Compound	Space group	Functional	Remark	Result	measured
rubidium tetrafluoroferrate(III) (RbFeF4)	P4/mbm, No. 127	r²SCAN+U	-	calculated smallest direct band-gap energy E_g,dir 3.61 eV	-
MnBa2S3	Pnma, No. 62	r²SCAN+rVV10	-	calculated smallest direct band-gap energy E_g,dir 1.97 eV	-
MgBa3GeN4	Pnna, No. 52	r2SCAN	-	calculated smallest direct band-gap energy E_g,dir 2.02 eV	-
WCdBa2O6	C2/m, No. 12	r2SCAN	-	calculated smallest direct band-gap energy E_g,dir 3.74 eV; calculated electronic band gap E_g with SOC included 3.47 eV	-
SrMoO3	P-1	r²SCAN+U	-	calculated smallest direct band-gap energy E_g,dir 1.06 eV	-
ordered W0.5Mo0.5Se2	P-6m2, No. 187	r²SCAN+rVV10	-	calculated smallest direct band-gap energy E_g,dir 1.32 eV; calculated electronic band gap E_g with SOC included 0.96 eV	W0.5Mo0.5Se2 (monolayer, P63/mmc): optical gap 1.63 eV (monolayer, 12 K, photoluminescence); W0.5Mo0.5Se2 (alloy, P63/mmc): smallest direct gap 1.6 eV (80 K, reflectance)
zinc sulfide (ZnS)	P3m1, No. 156	r2SCAN	-	calculated smallest direct band-gap energy E_g,dir 2.72 eV	ZnS (sphalerite, F-43m): band gap 3.7 eV (0 K)
ordered AgGaTe0.5S1.5	C2, No. 5	r2SCAN	-	calculated smallest direct band-gap energy E_g,dir 1.33 eV; calculated electronic band gap E_g with SOC included 1.31 eV	-
IrBaO4	P-1, No. 2	r2SCAN	-	calculated smallest direct band-gap energy E_g,dir 0.58 eV	-
Sr3ScIrO6	R-3c	r2SCAN	-	calculated smallest direct band-gap energy E_g,dir 2.82 eV; calculated electronic band gap E_g with SOC included 2.71 eV	-
magnesium hexafluorostannate (MgSnF6)	R-3, No. 148	r2SCAN	-	calculated smallest direct band-gap energy E_g,dir 6.32 eV; calculated electronic band gap E_g with SOC included 6.31 eV	-
MgAlCrO4	Imma	r²SCAN+U	-	calculated smallest direct band-gap energy E_g,dir 3.72 eV	-
YAlTe3	Ama2	r²SCAN+rVV10	-	calculated smallest direct band-gap energy E_g,dir 1.32 eV; calculated electronic band gap E_g with SOC included 1.12 eV	-
MnMgSi2O6	C2/c, No. 15	r²SCAN+U	-	calculated smallest direct band-gap energy E_g,dir 3.63 eV	-
IrBa2O4	P4/mmm, No. 123	r2SCAN	-	calculated smallest direct band-gap energy E_g,dir 1.07 eV; calculated electronic band gap E_g with SOC included 0.90 eV	IrBa2O4 (I4/mmm): band gap 0.11 eV (film, 295 K, optical absorption edge)
Ga2MoO6	P42/mnm	r2SCAN	-	calculated smallest direct band-gap energy E_g,dir 1.01 eV	-
Ta3GdO9	C2/m, No. 12	r2SCAN	-	calculated smallest direct band-gap energy E_g,dir 3.25 eV; calculated electronic band gap E_g with SOC included 2.98 eV	-
bismuth dioxide (BiO2)	Pnna, No. 52	r2SCAN	-	calculated smallest direct band-gap energy E_g,dir 1.60 eV; calculated electronic band gap E_g with SOC included 1.53 eV	BiO2 (C2/c): optical gap 2.0 eV (at an unstated temperature)
InAgGeS4	I-4, No. 82	r²SCAN+rVV10	-	calculated smallest direct band-gap energy E_g,dir 2.12 eV	-
Cr3AlMn2S8	R-3m, No. 166	r2SCAN	-	calculated smallest direct band-gap energy E_g,dir 1.61 eV	-
strontium nitride bromide (Sr2NBr)	R-3m, No. 166	r2SCAN	-	calculated smallest direct band-gap energy E_g,dir 2.28 eV	-
GaHo3S6	Cmc21, No. 36	r2SCAN	4f levels left out	calculated smallest direct band-gap energy E_g,dir 2.51 eV	band gap 3.03 eV (powder, optical absorption edge)
NiCs2P2S6	P21/c, No. 14	r²SCAN+rVV10	-	calculated smallest direct band-gap energy E_g,dir 1.58 eV	-
MoNa3N3	Cc, No. 9	r2SCAN	-	calculated smallest direct band-gap energy E_g,dir 1.86 eV	-
La3TiO6	Cmc21	r²SCAN+U	-	calculated smallest direct band-gap energy E_g,dir 0.97 eV	-
RhScMgO4	Imma, No. 74	r2SCAN	-	calculated smallest direct band-gap energy E_g,dir 1.38 eV	-
Cu2BaGeSeS3	P1, No. 1	r2SCAN	-	calculated smallest direct band-gap energy E_g,dir 0.80 eV	-
KLi2(OH)3	P21/m	r²SCAN+rVV10	-	calculated smallest direct band-gap energy E_g,dir 5.49 eV	-
MnAsO4·H2O	C2/c, No. 15	r²SCAN+U	-	calculated smallest direct band-gap energy E_g,dir 2.30 eV	-
Li16Nb2ON8	R-3	r2SCAN	-	calculated smallest direct band-gap energy E_g,dir 4.04 eV	-
Pd2SrS4	P21/m, No. 11	r2SCAN	-	calculated smallest direct band-gap energy E_g,dir 1.26 eV	-
Ca6SeS5	C2/m	r2SCAN	-	calculated smallest direct band-gap energy E_g,dir 3.34 eV	-